First-principles data

## VMnSr4O8 (Cmmm)
PBE+U results
highest spin moment of any atom: 3.810 Bohr magnetons

## NbHf4CrN6 (P-3m1)
HSEsol results
highest spin moment of any atom: 2.383 Bohr magnetons

## FeCa3Ge2O8 (C2/c)
DFT (r2SCAN) results
highest spin moment of any atom: 3.620 Bohr magnetons

## spherocobaltite (cobalt carbonate)
PBE+U results
highest spin moment of any atom: 2.765 Bohr magnetons

## TiCrCl6, sheet
hybrid DFT (HSE06) results
highest spin moment of any atom: 2.797 Bohr magnetons

## NiBiLa2O6 (P4/mmm)
DFT (PBEsol) results
remark: doubtful
highest spin moment of any atom: 0.327 Bohr magnetons

## Pb2NiWO6 (I4/m)
DFT (PBE) results
highest spin moment of any atom: 1.604 Bohr magnetons

## W2VKO9 (Cmmm)
DFT (r2SCAN) results
highest spin moment of any atom: 0.000 Bohr magnetons

## YV5Al7 (Imm2)
DFT (PBE) results
highest spin moment of any atom: 0.000 Bohr magnetons

## V3SiO8 (I222)
DFT (r2SCAN) results
highest spin moment of any atom: 1.220 Bohr magnetons

## Al4NiLu (Cmcm)
DFT (PBE) results
highest spin moment of any atom: 0.000 Bohr magnetons

## Cd2Ni9Y (P63/mmc)
DFT (PBE) results
highest spin moment of any atom: 0.400 Bohr magnetons

## ordered Rb0.5Na1.5MnF6 (P-4m2)
DFT (r2SCAN) results
highest spin moment of any atom: 2.820 Bohr magnetons

## Ni3CaK4F12 (Cmmm)
DFT (r2SCAN) results
highest spin moment of any atom: 1.770 Bohr magnetons

## Ba2FeTeO6 (Fm-3m)
revPBE results
highest spin moment of any atom: 3.893 Bohr magnetons

## MnPSe3 (R-3)
rev-vdW-DF2 results
remark: not the ground state
highest spin moment of any atom: 4.015 Bohr magnetons
experiment: ordered moment 3.6 μB (for Mn, 1.5 K, neutron powder diffraction)

## MnCrSi2 (Pmn21), on the lattice of TiMnSi2
DFT-LDA results
highest spin moment of any atom: 1.528 Bohr magnetons

## Hg2V2Sr (C2/m)
DFT (PBE) results
highest spin moment of any atom: 0.170 Bohr magnetons

## HfEuO2Cl2 (P4mm)
DFT (PBE) results
highest spin moment of any atom: 6.946 Bohr magnetons

## SnMn3Cs2F12 (R-3m)
PBE+U results
highest spin moment of any atom: 4.670 Bohr magnetons

## CoPtSrAs2 (P21/c)
DFT (PBE) results
highest spin moment of any atom: 0.020 Bohr magnetons

## Mn3LiNaO6 (C2), +3% uniaxial strain along [100], other dimensions held
DFT (PBEsol) results
highest spin moment of any atom: 3.522 Bohr magnetons
ΔE vs. the undeformed cell: 3.645 meV atom⁻¹
σ (uniaxial, tension positive): 4.087 GPa

## Rb2LiV3F12 (R-3m)
PBE+U results
highest spin moment of any atom: 1.900 Bohr magnetons

## AlMnTi (Amm2)
DFT (PBE) results
highest spin moment of any atom: 1.680 Bohr magnetons